DFT results

Formula  Symmetry  Case  Method  Computed energy gap [eV]  expt.
Ba4SSe3  No. 123  -  HSE06 hybrid DFT  2.86  -
MgIn2SnN4  I-42m  -  HSE06 hybrid DFT  1.34  -
KAuO2  Cmcm  -0.75% biaxial strain in the (001) plane  HSE06 hybrid DFT  3.22  -
WNbMo4  P-3m1  -  HSE06 hybrid DFT  0.00  -
CsAuSe3  No. 15  [001], [010] shear strain component = +2.4%  HSE06 hybrid DFT  1.51  -
WGeSi  C2/m  -  HISS  0.00  -
Sc3Rh2  P-3m1  -  PBEsol+DMFT  0.00  -
B1 strontium oxide  -  -  HSE06 hybrid DFT  4.72  band gap = 5.7 eV